Calculated properties

Crystal  Space group  Case  experiment  Method  Remark  Result
Al2TeSe  R3m  -  -  LDA+SOC  -  m$_{e}$* 0.34 mₑ
Sc6Se2Te7  C2/m  -  -  rev-vdW-DF2  -  atomic volume 28.6 Å³/atom
ordered In$_{0.75}$Ga$_{0.25}$P$_{0.25}$As$_{0.75}$  Pmm2, orthorhombic  +0.75% uniaxial strain along [100]  -  PET-OMat-S (machine-learned potential)  -  strain energy E$_{s}$ 0.370 meV per atom; uniaxial stress (tension positive) 0.569 GPa
AuCuSnBi  P3m1  -  -  PBE  -  atomic volume 23.0 Å³/atom
PtCuSn2  P-3m1  -  -  LDA  -  N(E) within ~0.2 eV of E$_{F}$ 0.340 states/eV per atom; average v$_{F}$ 9.792 10⁵ m/s
double perovskite Sr$_{2}$CuWO$_{6}$  -  -3% uniaxial strain along [100]  unstrained Sr2CuWO6 (I4/m): volume 12.40 Å³/atom (diffraction)  SevenNet-0 (machine-learned potential)  -  atomic volume 12.8 Å³/atom
L12 NbCo$_{3}$  -  -  -  PBEsol  -  bulk elastic modulus 262 GPa
ordered CuGa$_{0.5}$Al$_{0.5}$O$_{2}$  P2/m, monoclinic  on the lattice of Cu2InAlO4  -  r²SCAN  -  calculated minimum direct band gap 1.194 eV
V$_{2}$Se$_{5}$  I4/mmm, tetragonal  at 1.5 GPa  -  SevenNet-0 (machine-learned potential)  -  atomic volume 35.1 Å³/atom
TiMoH  Cm, monoclinic  -  -  PBE  -  formation energy per atom -0.13 eV/atom
B1 CdTe  -  on the lattice of HgTe  CdTe (F-43m): Young's modulus 38.1 GPa (literature aggregate value); unstrained CdTe (F-43m): shear modulus 14 GPa (polycrystal, 298 K)  r²SCAN  -  N(E) within ~0.2 eV of E$_{F}$ 0.339 states/eV per atom; average v$_{F}$ 5.083 10⁵ m/s; Hill shear modulus 22.24 GPa; Young's modulus (Voigt–Reuss–Hill average) 58.55 GPa; elastic constant C$_{11}$ 89.41 GPa; elastic constant C$_{12}$ 34.87 GPa
PdS$_{2}$  P6$_{3}$/mmc, hexagonal  -  -  PBE  doubtful: it includes the strain energy of another functional's geometry  total-energy difference E − E_Pbca 335.2 meV per atom
ordered W$_{0.5}$Mo$_{0.5}$Si$_{2}$  Cmme, orthorhombic  -  -  TPSS  -  N(E) within ~0.4 eV of E$_{F}$ 0.113 states/eV per atom
Ta$_{2}$N  I4$_{1}$/amd, tetragonal  -  Ta2N (phase not stated): formation enthalpy -0.942 eV/atom (298 K)  LDA  -  formation energy per atom -1.11 eV/atom
naquite (FeSi)  -  at 2 GPa  FeSi (P213) at ambient pressure: smallest direct gap 0.08 eV (single crystal, 4.2 K, infrared reflectivity and THz spectroscopy)  HSE06  doubtful: the step to a band edge, which was taken from another method's bands, may not hold here  calculated minimum direct band gap 1.420 eV
CaYGaO$_{4}$  I4mm, tetragonal  -  -  PBE  -  atomic volume 12.3 Å³/atom